Simulation summary

compound	space group	functional	result	expt.
Bi1 Mn1 Na1	P4/nmm	r²SCAN	mass per unit volume 6.063 g/cm^3; avg. NN distance r_NN 2.998 angstrom; lattice parameter a 4.537 angstrom; length of lattice vector c 7.635 angstrom; average Na-site bond length (8 nearest neighbors) 3.373 angstrom	a = 4.571, c = 7.743 Å (neutron powder diffraction)
InPt	Pm-3m	GGA-PBEsol	mass per unit volume 14.75 g/cm^3; avg. NN distance r_NN 2.830 angstrom; lattice parameter a 3.268 angstrom; average Pt-site bond length (8 nearest neighbors) 2.830 angstrom	-
rock-salt lead monotelluride	Fm-3m	GGA-PBEsol	mass per unit volume 8.312 g/cm^3; avg. NN distance r_NN 3.222 angstrom; lattice parameter a 6.444 angstrom; average Te-site bond length (6 nearest neighbors) 3.222 angstrom	density 8.25 g/cm³ (NaCl type, X-ray density from lattice constant), a = 6.45 Å (single crystal, single-crystal X-ray diffraction)
löllingite-type ruthenium diarsenide	-	GGA-PBE	mass per unit volume 8.093 g/cm^3; avg. NN distance r_NN 2.465 angstrom; lattice parameter a 5.483 angstrom; unit-cell edge length b 6.239 angstrom; length of lattice vector c 3.010 angstrom; average As-site bond length (6 nearest neighbors) 2.665 angstrom	density 8.25 g/cm³ (anduoite (marcasite type)), a = 5.41, b = 6.17 Å (on the paper's own axes)